DFT results

Formula, Symmetry, System, Functional, Result, experiment
SnHf3Se8, No. 81, -, WC, hole mass (harmonic mean over directions) 1.357 m_e, -
In2AlN3, No. 36, -, revPBE+D3(BJ), hole mass (harmonic mean over directions) 0.382 m_e, -
Cs2PtI6, Fm-3m, -, PBEsol, bulk modulus 11 GPa, -
β-Si3N4, P63/m, "-2.25% biaxial strain in the (10-10) plane, other dimensions held", WC, hole mass (harmonic mean over directions) 0.967 m_e, -
Al3As2Sb, Cm, -, PBEsol, energy of formation -0.30 eV per atom, -
Pd4GeTi, No. 187, -, AM05, density of states within about 0.2 eV of the Fermi level 0.724 states/eV per atom, -
Ba3SeTe2, No. 187, -, rev-vdW-DF2, bulk modulus 33 GPa, -
rutile MoO2, No. 136, "-3% uniaxial deformation along [110], cell otherwise fixed", LDA, density of states within about 0.2 eV of the Fermi level 0.772 states/eV per atom; spin polarisation near the Fermi level 24.93 %; largest spin moment on one atom 1.314 μB, -
Heusler Co2MnGa, -, under uniaxial strain of +1.5% in the [110] direction, PBEsol, calculated band gap 0.00 eV, "unstrained Co2MnGa (L2_1 full Heusler, Fm-3m): band gap 0 eV (metallic, no gap)"
InGa3As4, No. 215, -, PBE, bulk modulus 59 GPa, -
TaNbO5, No. 12, under an applied pressure of 6 GPa, HSE06@PBE, calculated band gap 3.78 eV, -
TiTaN2, No. 156, (0001)-plane biaxial strain: +2.4%, r2SCAN, volume 12.9 Å³ per atom, -